{"formula": "Ba2LaTaO6", "sg": "R-3", "case": "neutral Ba vacancy, 30-atom cell", "xc": "r²SCAN", "total spin magnetic moment of the cell [μ_B]": 2, "maximum atom-resolved spin moment [μ_B]": 0.277}
{"formula": "(001)-oriented ordered Ge0.25Si0.75 surface", "sg": "P2/m, No. 10", "case": "13.4-Å-thick slab passivated with hydrogen", "xc": "r²SCAN", "remark": "doubtful: it includes the strain energy of another functional's geometry", "γ (relative to bulk and molecular H2) [J/m2]": 0.246}
{"formula": "2H-SiC", "sg": "P6_3mc, No. 186", "case": "B_C, 1-in-18 doping, with +1.5% equibiaxial strain parallel to (0001)", "xc": "PBE", "substitution energy E_sub [eV]": 2.1}
{"formula": "ordered Ta0.5Nb0.5C", "sg": "R-3m, No. 166", "xc": "PBE", "lattice constant a [Å]": 3.169, "cell length c [Å]": 15.53, "theoretical density [g/cm³]": 10.99, "mean distance to the closest neighbouring atom [Å]": 2.235, "shortest interatomic distance [Å]": 2.230}
{"formula": "CrB-type CaSi", "sg": "Cmcm", "expt.": "formation enthalpy = -0.5141 eV/atom (powder, 298 K, Knudsen effusion mass spectrometry and microbalance)", "xc": "PBEsol", "formation energy [eV per atom]": -0.6}
{"formula": "(100)-oriented PtNiAl2 surface", "sg": "I4/mmm, No. 139", "case": "10.4 Å thick", "xc": "PBEsol", "γ_surf [J/m2]": 1.5}
{"formula": "ZnTe", "sg": "Imm2", "case": "neutral Zn vacancy, under -3% of biaxial strain in the (110) plane, 32-atom cell, Te-rich", "xc": "PBE", "ΔEf [eV]": 1.2}
{"formula": "RuNiSi2", "sg": "P2_1, No. 4", "case": "Ir_Ru, 25% Ir doping", "xc": "r²SCAN", "lattice constant a [Å]": 4.556, "b lattice parameter [Å]": 4.624, "cell length c [Å]": 4.570, "mean distance between the dopant and its 13 nearest neighbours [Å]": 2.648, "change in average atomic volume [%]": 0.325}
{"formula": "Be2Zn6S6TeSe", "sg": "Pm", "xc": "HSE06", "calculated bandgap [eV]": 2.0}
{"formula": "(100)-oriented Sc5InN6 surface", "sg": "C2/m, No. 12", "case": "4.8 Å thick", "xc": "PBE", "separation of the film's two opposite outermost atomic planes [Å]": 3.240}
{"formula": "rock-salt HfC", "sg": "Fm-3m", "case": "W substituting for Hf, 25% W", "xc": "PBE", "electronic DOS in a window of about ±0.4 eV centered on the Fermi energy [states/eV per atom]": 0.286}
{"formula": "PbO", "case": "freestanding sheet", "xc": "PBEsol", "lattice constant a [Å]": 3.954, "mean distance to the closest neighbouring atom [Å]": 2.312, "vertical height h between the lowest and highest atoms [Å]": 2.397, "average distance from O to its 4 nearest neighbors [Å]": 2.312}
{"formula": "Hf9Zr", "sg": "P-6m2", "case": "neutral Hf vacancy (site 5 of 5), 40-atom cell, Zr-rich", "xc": "LDA", "remark": "doubtful: it includes the strain energy of another functional's geometry", "ΔEf [eV]": 2.7}
{"formula": "GaAl2As3", "sg": "Imm2", "case": "neutral Al interstitial, 30-atom cell", "xc": "PBE", "remark": "doubtful: the k-points may have missed a band edge, or a crossing of bands", "calculated maximum bandgap in the neighbourhood of the Fermi energy [eV]": 0.445}
{"formula": "TiSnS4", "sg": "P2/m, No. 10", "case": "freestanding sheet, 1-layer slab", "xc": "r²SCAN+rVV10", "electron affinity [eV]": 6.4}
{"formula": "(100)-oriented Si2CN4 surface", "sg": "Aea2, No. 41", "case": "13.8 Å thick", "xc": "PBE0@PBE", "calculated bandgap [eV]": 5.9}
{"formula": "(001)-oriented CrB-type NbB surface", "case": "7.9 Å thick", "expt.": "NbB (Cmcm): work function = 3.58 eV (extrapolated to 0 K from linear high-temperature dependence)", "xc": "PBEsol", "E_vac − EF [eV]": 3.5}
{"formula": "(11-20)-oriented HfWN2 surface", "sg": "P-6m2, No. 187", "case": "8.8 Å thick", "xc": "PBEsol", "mean distance to the closest neighbouring atom [Å]": 2.112, "separation of the film's two opposite outermost atomic planes [Å]": 7.465, "shortest interatomic distance [Å]": 2.002}
{"formula": "(100)-oriented ordered Ga0.6Al0.4As0.6Sb0.4 surface", "sg": "I-4m2, No. 119", "case": "8.4 Å thick", "xc": "LDA", "calculated lowest direct bandgap [eV]": 0.717}
{"formula": "RuCo2", "sg": "C2/m, No. 12", "xc": "PBEsol", "lattice constant a [Å]": 9.277, "b lattice parameter [Å]": 2.581, "cell length c [Å]": 5.914, "theoretical density [g/cm³]": 10.61, "mean distance to the closest neighbouring atom [Å]": 2.452, "β (conventional cell) [°]": 104.6}
{"formula": "(111)-oriented L12 NbCo3 surface", "sg": "Pm-3m, No. 221", "case": "8.3 Å thick", "xc": "PBEsol", "mean distance to the closest neighbouring atom [Å]": 2.472, "separation of the film's two opposite outermost atomic planes [Å]": 6.132, "shortest interatomic distance [Å]": 2.456}
{"formula": "ZnS", "sg": "R3m", "case": "(11-20) surface, 3.8 Å film", "expt.": "ZnS (phase not stated): ionisation energy = 7.5 eV", "xc": "PBEsol+D3(BJ)", "ionization potential (IP) [eV]": 6.1}
{"formula": "CaZrO3", "sg": "P3m1, No. 156", "xc": "LAK", "remark": "doubtful", "direction-averaged hole mass mh (harmonic mean) [m₀]": 2.463}
{"formula": "ordered PtS0.75Se0.75Te0.5", "sg": "Pm, No. 6", "xc": "PBEsol", "volume [Å^3/atom]": 21}